LDA predicts that Ge1 Se2 (space group I-42d) (remark: doubtful: it relaxed to a cell whose proportions differ from the given one's by over 8%) has a volume of 25.2 Å³/atom.
r²SCAN gives ordered Li0.5Na0.5TaO3 (space group Amm2) a ΔE_f of -2.88 eV atom⁻¹.
HSE06 predicts that Fe3 O8 Pb2 Y1 (space group P4/mmm) (on the lattice of Ba2YFe3O8) has a maximum local spin moment of 4.276 μ_B.
r2SCAN+rVV10 predicts that C6 Ge2 Pb3 Si5 (space group P3m1) (on the lattice of Sn3Si5C6Ge2) has a DOS near E_F (about ±0.4 eV) of 0.184 states/eV per atom.
DD-r2SCANH gives H1 La1 S1 (space group P-6m2) (at 9 GPa) a calculated energy gap of 3.10 eV.
r2SCAN+rVV10 gives Ga1 P1 Pd5 (space group P4/mmm) a calculated energy gap of 0.00 eV.
PET-MAD-S 1.6 (machine-learned potential) gives Ag1 Ca2 Sc1 Te4 (space group P2/m) a ΔE_f of -1.37 eV atom⁻¹.
MACE-MPA-0 (machine-learned potential) gives Ba3 Mn2 O9 Sc1 (space group P-3m1) a volume of 13.3 Å³/atom.
PBEsol gives TaW2Mo8 (space group C2/m) (remark: without LO-TO splitting) a maximum zone-center phonon frequency (no LO-TO splitting) of 260 cm-1.
WC predicts that Au1 Bi1 In2 Sn1 (space group P3m1) has a volume of 26.7 Å³/atom.
HSE06 gives ordered PbCd0.5Hg0.5Se2 (space group I-42m) a ΔE_f of -0.42 eV atom⁻¹.
HSE06 gives Cd1 Pb2 Sn1 Te4 (space group R3m) a ΔE_f of -0.40 eV atom⁻¹.
LDA gives Ag2 Fe1 Sc6 (space group Amm2) (+1.6% biaxial strain in the (010) plane, other dimensions held) a DOS near E_F (about ±0.2 eV) of 1.630 states/eV per atom.
PBEsol+D3(BJ) gives C5H5ClIAs (space group P21/m) (at 2 GPa) an effective mass of electrons of 1.52 m_0.
r2SCAN+D3(BJ) gives S1 Se5 Sn1 Zr2 (space group Cm) (-0.8% biaxial strain in the (001) plane) a maximum first-shell S–neighbour separation r_max of 2.650 Å and a strain perpendicular to the (001) plane of 0.467 %.
PBEsol+SOC gives PuPt2 (space group Fd-3m) a DOS near E_F (about ±0.2 eV) of 2.251 states/eV per atom, a maximum local spin moment of 4.674 μ_B and a highest atom-resolved orbital moment m_L in absolute value of 2.566 μ_B.
HSE06+D3(BJ) gives Bi3 S4 (space group R-3m) (+1.6% biaxial strain in the (0001) plane, other dimensions held) a calculated energy gap of 0.00 eV.
PET-MAD-S 1.6+D3(BJ) (machine-learned potential) predicts that ordered SiS0.5Se1.5 (space group C2/m) (C2/m order with 50% unlike pairs) has a highest Γ-point phonon frequency of the simulation cell of 566.6 cm-1 and an energy per atom referenced to the Cm atomic arrangement of -0.251 meV per atom.
SevenNet-0 (machine-learned potential) gives B2 C1 Se1 (space group I-42d) a Voigt–Reuss–Hill shear modulus of 104.7 GPa, a VRH-averaged elastic modulus E of 261.0 GPa, a stiffness matrix element C11 of 255.7 GPa, a stiffness matrix element C12 of 110.2 GPa, a stiffness matrix element C13 of 130.6 GPa and a stiffness matrix element C33 of 298.6 GPa.
r²SCAN gives TaN (space group P-62m) (+1% uniaxial strain along [1-100]) an average transverse strain of -0.249 %.
HSE06 gives As3 Bi1 K6 Na6 (space group Cm) a calculated smallest direct gap of 0.502 eV.
HSE06 gives MnRh2Pt6 (space group C2/m) (remark: not the ground state) a DOS near E_F (about ±0.2 eV) of 0.666 states/eV per atom, a spin polarization ratio near the Fermi energy of 7.97 % and a maximum local spin moment of 4.273 μ_B.
PBEsol predicts that Y3NiLiCuAl3 (space group P-62c) (+2.4% biaxial strain in the (0001) plane, other dimensions held) has a DOS near E_F (about ±0.4 eV) of 0.811 states/eV per atom, a strain energy of 10.31 meV per atom and a ⟨σ_∥⟩ (tension positive) of 3.532 GPa.
PBEsol predicts that SrCa2MoN4 (space group Pmn21) has an effective mass of electrons of 0.92 m_0.
optB88-vdW predicts that Ir3 Sc2 Sn2 (space group R3m) has a DOS near E_F (about ±0.2 eV) of 0.408 states/eV per atom.
PBEsol gives AlB2-type CrB2 (+1.5% biaxial strain in the (0001) plane) a volume of 7.4 Å³/atom. Experiment gives unstrained CrB2 (P6/mmm) a volume of 7.82 Å³/atom (diffraction).
PBEsol predicts that CuSbSe (space group Pmn21) has a ΔE_f of -0.11 eV atom⁻¹.
AM05 gives Al2 O4 Sr1 (space group P21/m) (remark: doubtful) a directional harmonic mean hole mass ⟨1/m_h*⟩⁻¹ of 1.037 m_0.
rVV10 gives Br1 C5 F3 O1 S1 (space group P21/c) (remark: doubtful: it relaxed to a cell whose proportions differ from the given one's by over 8%) a directional harmonic mean hole mass ⟨1/m_h*⟩⁻¹ of 3.334 m_0, a Voigt–Reuss–Hill shear modulus of 3.79 GPa, a VRH-averaged elastic modulus E of 10.28 GPa and a ν_VRH of 0.357.
r2SCAN+D3(BJ) gives Ga3 S1 Se2 (space group P3m1) a volume of 23.4 Å³/atom.
PET-MAD-S 1.6+D3(BJ) (machine-learned potential) predicts that C30H32N2O2 (space group P-1) (at 4 GPa) has a lowest zone-centre optic mode frequency (negative when imaginary) of 58.17 cm-1.
LAK gives Pd3Co (space group P63/mmc) a DOS near E_F (about ±0.2 eV) of 1.006 states/eV per atom, a spin polarization ratio near the Fermi energy of -80.81 % and a maximum local spin moment of 2.356 μ_B. As measured, Pd3Co (alloy, Fm-3m) has an ordered moment of 2 μB (for Co, neutron diffuse scattering).